VSe (P63/mmc, #194), +2.4% (10-10) biaxial strain / DFT (PBEsol) (remark: not the ground state) / DOS within ~0.2 eV of EF: 1.027 states/eV per atom / avg. Fermi velocity vF: 2.208 10⁵ m/s / spin polarization ratio near the Fermi energy: 50.34 % / maximum atom-resolved spin moment: 1.873 μB / E_strain: 7.663 meV/atom / direction-averaged in-plane stress σip (positive for tension): 3.085 GPa
LaCoSi2 (Cmcm) / r2SCAN meta-GGA / DOS within ~0.2 eV of EF: 0.553 states/eV per atom
CoHf4 (Ibam, #72) / r2SCAN meta-GGA / DOS within ~0.2 eV of EF: 0.936 states/eV per atom
HfMnCoRh (F-43m), +0.5% uniaxial strain along [001] / DFT (PBEsol) / DOS within ~0.2 eV of EF: 0.531 states/eV per atom / avg. Fermi velocity vF: 3.116 10⁵ m/s / spin polarization ratio near the Fermi energy: 8.52 % / maximum atom-resolved spin moment: 3.428 μB / E_strain: 0.061 meV/atom / uniaxial stress (tension positive): 0.312 GPa
HfTiCu (P4/nmm), +1.5% biaxial strain in the (110) plane / DFT (PBEsol) / DOS within ~0.2 eV of EF: 0.617 states/eV per atom / E_strain: 4.223 meV/atom / direction-averaged in-plane stress σip (positive for tension): 2.783 GPa
V4N (Pm-3m, #221), +0.5% (110) biaxial strain / r2SCAN meta-GGA / DOS within ~0.2 eV of EF: 1.121 states/eV per atom / E_strain: -0.387 meV/atom / direction-averaged in-plane stress σip (positive for tension): -1.272 GPa
theta-CuAl2 (I4/mcm, #140), under uniaxial strain of -1.5% in the [100] direction / DFT-LDA / DOS within ~0.2 eV of EF: 0.335 states/eV per atom / E_strain: 1.582 meV/atom / uniaxial stress (tension positive): -2.450 GPa
Al2Ru2Co (Imm2, #44) / DFT (PBEsol) / DOS within ~0.2 eV of EF: 0.707 states/eV per atom
Ti5Cd3 (Cmmm) / r2SCAN meta-GGA / DOS within ~0.2 eV of EF: 1.082 states/eV per atom / Voigt–Reuss–Hill shear modulus: 49.47 GPa / Hill-averaged Young's modulus: 128.3 GPa / Voigt-Reuss-Hill Poisson ratio ν_VRH: 0.297 / aggregate compressional wave velocity VP: 5.088 km s⁻¹ / transverse wave speed cT in a polycrystalline solid: 2.735 km s⁻¹
Pt8TaZr (Cmmm, #65) / HSE06 hybrid DFT / DOS within ~0.2 eV of EF: 0.613 states/eV per atom
AlYSi2 (P-3m1, #164) / DFT (PBEsol) / DOS within ~0.2 eV of EF: 0.275 states/eV per atom
D023 MnPd3 (I4/mmm), +2% biaxial strain in the (100) plane / SCAN / DOS within ~0.2 eV of EF: 0.665 states/eV per atom / spin polarization ratio near the Fermi energy: -34.84 % / maximum atom-resolved spin moment: 4.195 μB; vs measured: unstrained MnPd3 (I4/mmm): ordered moment 4 μB (powder, for Mn, neutron diffraction)